Simulation summary

PBE+D3 run on berndtite (SnS2) (space group P-3m1) finished: elastic constant C33 = 29.5 GPa, elastic constant C44 = 11.3 GPa, elastic constant C66 = 46.7 GPa; vs lab value: C33 39 GPa (2H (also labelled 1T), trigonal berndtite, single crystal, 295 K, rho*v_L^2 from time-domain Brillouin scattering velocity)
AM05 run on eulytine (Bi4Si3O12) finished: elastic constant C33 = 128 GPa, elastic constant C44 = 49.4 GPa, elastic constant C66 = 49.4 GPa
r2SCAN run on Ti2AlC MAX phase (space group P63/mmc) finished: elastic constant C33 = 295 GPa, elastic constant C44 = 119 GPa
rev-vdW-DF2 run on sodalite-type Ca4Al6WO16 (space group I-43m) finished: elastic constant C33 = 108 GPa, elastic constant C44 = 52.0 GPa, elastic constant C66 = 52.0 GPa
rVV10 run on NaAl11O17 (space group P63/mmc) finished: elastic constant C33 = 249 GPa, elastic constant C44 = 35.4 GPa, elastic constant C66 = 93.0 GPa; vs lab value: C33 230 GPa (beta alumina, single crystal, optical interferometry), C44 45 GPa (beta alumina, single crystal, optical interferometry), C66 108 GPa (beta alumina, single crystal, optical interferometry)
HSEsol run on skutterudite IrAs3 finished: elastic constant C33 = 313 GPa, elastic constant C44 = 99.6 GPa, elastic constant C66 = 99.6 GPa
RPBE run on post-perovskite CaIrO3 finished: elastic constant C33 = 305 GPa, elastic constant C44 = 49.4 GPa, elastic constant C66 = 57.4 GPa
MS2 run on Si2ON2 (space group Cmc21) finished: elastic constant C33 = 333 GPa, elastic constant C44 = 142 GPa, elastic constant C66 = 78.1 GPa
AM05 run on B1 PbSe finished: elastic constant C33 = 132 GPa, elastic constant C44 = 17.8 GPa, elastic constant C66 = 17.8 GPa; vs lab value: C44 16 GPa (cubic)
revPBE run on δ′-LiAl3 finished: elastic constant C33 = 127 GPa, elastic constant C44 = 37.9 GPa, elastic constant C66 = 37.9 GPa
AM05 run on spinel Sn3N4 (space group Fd-3m) finished: elastic constant C33 = 264 GPa, elastic constant C44 = 131 GPa, elastic constant C66 = 131 GPa
PBE+D3 run on hcp Ru (space group P63/mmc) finished: elastic constant C33 = 690 GPa, elastic constant C44 = 200 GPa, elastic constant C66 = 208 GPa; vs lab value: C33 624 GPa, C44 180.6 GPa (hcp), C66 191.3 GPa (hcp, single crystal, 173 K)
HSE06 run on antifluorite Be2B (space group Fm-3m) finished: elastic constant C33 = 257 GPa, elastic constant C44 = 135 GPa, elastic constant C66 = 135 GPa
r2SCAN0 run on NiAs-type NiS finished: elastic constant C33 = 197 GPa, elastic constant C44 = 45.1 GPa, elastic constant C66 = 58.1 GPa
BEEF-vdW run on Cr (space group Im-3m) finished: elastic constant C33 = 392 GPa, elastic constant C44 = 97.9 GPa, elastic constant C66 = 97.9 GPa; vs lab value: C44 99 GPa (bcc, 298 K)
vdW-DF2 run on altaite (PbTe) finished: elastic constant C33 = 84.0 GPa, elastic constant C44 = 12.7 GPa, elastic constant C66 = 12.7 GPa; vs lab value: C44 13.43 GPa (rock salt, 300 K)
revTPSS run on bixbyite In2O3 (space group Ia-3) finished: elastic constant C33 = 232 GPa, elastic constant C44 = 58.6 GPa, elastic constant C66 = 58.6 GPa
r2SCANh run on rock-salt EuSe (space group Fm-3m) finished: elastic constant C33 = 114 GPa, elastic constant C44 = 24.1 GPa, elastic constant C66 = 24.1 GPa; vs lab value: C44 22.8 GPa (cubic, 77 K)
PBE+D3 run on L12 CoPt3 finished: elastic constant C33 = 352 GPa, elastic constant C44 = 132 GPa, elastic constant C66 = 132 GPa; vs lab value: C44 102 GPa (L12 ordered (Cu3Au type), single crystal, 300 K, inelastic neutron scattering)
HSEsol run on gamma-CuI (space group F-43m) finished: elastic constant C33 = 56.2 GPa, elastic constant C44 = 22.0 GPa, elastic constant C66 = 22.0 GPa; vs lab value: C44 18.2 GPa (sphalerite)
AM05 run on mullite-type PbAlO(BO3) finished: elastic constant C33 = 132 GPa, elastic constant C44 = 81.2 GPa, elastic constant C66 = 56.3 GPa
r2SCAN+U run on CaFeSi2O6 hedenbergite finished: elastic constant C33 = 264 GPa, elastic constant C44 = 67.8 GPa, elastic constant C66 = 25.9 GPa
SCAN run on Ti2InC (space group P63/mmc) finished: elastic constant C33 = 270 GPa, elastic constant C44 = 94.7 GPa, elastic constant C66 = 118 GPa
BLYP run on malayaite (CaSnSiO5) finished: elastic constant C33 = 182 GPa, elastic constant C44 = 38.8 GPa, elastic constant C66 = 40.6 GPa
r2SCAN+D3 run on orthorhombic CsPbBr3 (space group Pnma) finished: elastic constant C33 = 19.4 GPa, elastic constant C44 = 6.2 GPa, elastic constant C66 = 7.3 GPa
vdW-DF-cx run on Ni2Si (space group Pnma) finished: elastic constant C33 = 348 GPa, elastic constant C44 = 57.6 GPa, elastic constant C66 = 68.9 GPa
SCAN run on α-MoSi2 finished: elastic constant C33 = 531 GPa, elastic constant C44 = 200 GPa, elastic constant C66 = 191 GPa; vs lab value: C33 514.5 GPa, C44 204.2 GPa, C66 193.6 GPa
revTPSS run on delta-AlO(OH) (space group Pmn21) finished: elastic constant C33 = 335 GPa, elastic constant C44 = 153 GPa, elastic constant C66 = 119 GPa
BEEF-vdW run on CuAs2O4 (space group P42/mbc) finished: elastic constant C33 = 122 GPa, elastic constant C44 = 9.9 GPa, elastic constant C66 = 10.5 GPa
HSE06 run on bertrandite Be4Si2O7(OH)2 finished: elastic constant C33 = 237 GPa, elastic constant C44 = 94.1 GPa, elastic constant C66 = 65.4 GPa
revPBE+D3 run on InVO4-III finished: elastic constant C33 = 137 GPa, elastic constant C44 = 43.4 GPa, elastic constant C66 = 33.8 GPa
revTPSS run on zinc-blende CdSe (space group F-43m) finished: elastic constant C33 = 58.0 GPa, elastic constant C44 = 20.5 GPa, elastic constant C66 = 20.5 GPa